Computed values

## Co3B [P-3m1]
DFT (PBEsol) results
theoretical band-gap energy: 0.00 eV
observed: Co3B (Pnma): band gap 0 eV (a metal, no gap)

## NbSnS4 [P2/m]
PBE+rVV10L results
DOS near E_F (about ±0.2 eV): 0.444 states/eV per atom

## γ-HMnO2 [P21/c], P = 8 GPa
r2SCAN meta-GGA results
net magnetic moment μ: 0.00 Bohr magnetons per atom

## MnSeO5 [C2/c]
PBE+U results
net magnetic moment μ: 0.43 Bohr magnetons per atom

## ScYSi2O7 [C2]
DFT (PBE) results
conduction-band effective mass: 2.07 m0

## PtBe12 [I4/mmm]
DFT (PBE) results
lattice constant a: 7.244 angstrom
c: 4.184 angstrom
volumetric mass density: 4.587 g/cm^3
average nearest-neighbour interatomic distance: 2.159 angstrom
shortest Be–neighbor distance in the first coordination shell: 2.092 angstrom
distance from Be to its farthest first-shell neighbor: 2.604 angstrom
observed: a = 7.237, c = 4.252 Å (ThMn12 type), density 4.521 g/cm³ (X-ray density)

## Pb2CaLi [F-43m]
r2SCAN meta-GGA results
theoretical band-gap energy: 0.00 eV

## rutile TiO2 [P42/mnm], ε_biax = -3% in the (100) plane
DFT (PBE) results
volume: 10.4 Å3/atom
observed: unstrained TiO2 (P42/mnm): volume 10.40 Å³/atom (diffraction)

## SmNdFe17 [R3m]
DFT (PBE) results
lattice constant a: 8.539 angstrom
c: 12.47 angstrom

## SnZrCa2O6 [P4/mmm]
DFT (PBEsol) results
lowest zone-center optical phonon frequency (negative if imaginary): -157.5 cm-1

## B2 IrAl [Pm-3m]
CHGNet 0.3.0 (machine-learned potential) results
v_L (polycrystal): 4.771 km s⁻¹
aggregate shear-wave velocity V_S: 2.103 km s⁻¹
Θ_D (elastic): 295.2 K

## K2SeBr6 [Fm-3m], uniaxially strained by +2% along [111], zero transverse strain
DFT (PBE) results
theoretical band-gap energy: 1.68 eV

## cubic CdF2, uniaxially strained by -4.5% along [110], zero transverse strain
GW (G0W0@PBE) results
theoretical band-gap energy: 5.62 eV
observed: unstrained CdF2 (Fm-3m): band gap 8.0 eV (approximate)

## FeCrBr6, 2D sheet
HSE06 hybrid DFT results
theoretical band-gap energy: 2.46 eV

## ordered AlAs0.25Sb0.75 [I-42m], ε_biax = +1.2% in the (001) plane
DFT (PBEsol) results
lowest zone-center optical phonon frequency (negative if imaginary): 67.98 cm-1

## ordered InAs0.25P0.25Sb0.5 [Pm], ε_[100] = +1%, uniaxial
PET-OMAD-S (machine-learned potential) results
volume: 30.5 Å3/atom

## Ta2Mo2O11 [R-3m]
DFT-LDA results
volume: 14.7 Å3/atom

## TiNb3O8 [Immm], -1% biaxial strain in the (001) plane
r2SCAN meta-GGA results
distance from Ti to its farthest first-shell neighbor: 1.967 angstrom
(001) out-of-plane strain: 0.403 %

## MgZnO2 [I-42d], -1% biaxial strain in the (100) plane
DFT (PBEsol) results
lowest zone-center optical phonon frequency (negative if imaginary): 149.3 cm-1
⟨ε_∞⟩: 3.757
directionally averaged long-wavelength refractive index: 1.938

## FeMoB8 [C2/m]
PET-OMat-S (machine-learned potential) results
remark: without LO-TO splitting
maximum zone-center phonon frequency (no LO-TO splitting): 896 cm-1

## TaScO4 [P-4m2]
SevenNet-0 (machine-learned potential) results
enthalpy of formation: -3.07 eV/atom

## MgNa2Se2 [Ibam], ε_[001] = -2.4%, uniaxial
DFT (PBEsol) results
static dielectric constant κ: 12.9

## lautite (CuAsS) [Pnma], +2% biaxial strain in the (001) plane
DFT-LDA results
DOS near E_F (about ±0.4 eV): 0.121 states/eV per atom
total energy per atom referenced to zero strain: 4.465 meV atom⁻¹
half-trace of the in-plane stress tensor (compression negative): 1.940 GPa

## Sn2InAg [P-3m1]
PET-OMat-S (machine-learned potential) results
remark: without LO-TO splitting
maximum zone-center phonon frequency (no LO-TO splitting): 155 cm-1

## ReBC [P63mc]
DFT (PBE) results
volume: 8.7 Å3/atom

## Co2NiPtGe2Si2 [I4mm]
DFT (PBE) results
remark: doubtful: it includes the strain energy of another functional's geometry
enthalpy of formation: -0.20 eV/atom

## CuKH3 [Pm-3m]
PET-OMat-S (machine-learned potential) results
v_L (polycrystal): 5.708 km s⁻¹
aggregate shear-wave velocity V_S: 3.461 km s⁻¹
Θ_D (elastic): 522.9 K

## Te2Nb2O9 [Fdd2]
r2SCAN meta-GGA results
remark: doubtful: it includes the strain energy of another functional's geometry
enthalpy of formation: -1.95 eV/atom

## Fe2CoNi [P4mm]
DFT (PBEsol) results
DOS near E_F (about ±0.4 eV): 1.090 states/eV per atom
spin polarisation of the electronic states near the Fermi level: -26.92 %
maximum site-projected spin moment: 2.573 Bohr magnetons

## Co2Pr5Sb [I4/mcm]
DFT (PBE) results
enthalpy of formation: -0.32 eV/atom

## ordered Ga0.125Al0.875As0.5Sb0.5 [Cm], ε_biax = -1.5% in the (100) plane
MS2 results
direction-averaged hole mass m_h (harmonic mean): 0.263 m0

## Ta2ScLuO8 [Cm]
DFT-LDA results
theoretical band-gap energy: 3.64 eV